Calculated properties

| crystal | symmetry | system | theory | ΔH_f [eV/atom] | measured |
|---|---|---|---|---|---|
| 1T-SnSe2 | - | - | rev-vdW-DF2 | -0.34 | formation enthalpy -120 kJ/mol (298 K, thermochemical tables) |
| cubic Au2HfAl | Fm-3m | - | DFT-PBE | -0.51 | - |
| chalcopyrite ZnGeP2 | - | - | DFT (LDA) | -0.22 | formation enthalpy -96.7 kJ/mol, or -0.251 eV/atom |
| rhombohedral Zn2In2S5 | R3m | - | DFT-PBEsol | -0.62 | - |
| CaV2O6 | C2/m | - | DFT-PBEsol | -2.66 | formation enthalpy -2329.3 kJ/mol (single crystal, 298 K) |
| hexagonal Ni2P | - | - | r²SCAN0 | -0.44 | formation enthalpy -44 kcal/mol, or -0.636 eV/atom (298 K) |
| MnP-type PtGe | - | on the r2SCAN structure | RPA | -0.45 | formation enthalpy -91 kJ/mol (by direct synthesis calorimetry) |
| antifluorite Mg2Ge | Fm-3m | - | HSEsol | -0.33 | formation enthalpy -120 kJ/mol (most negative of the published measurements) |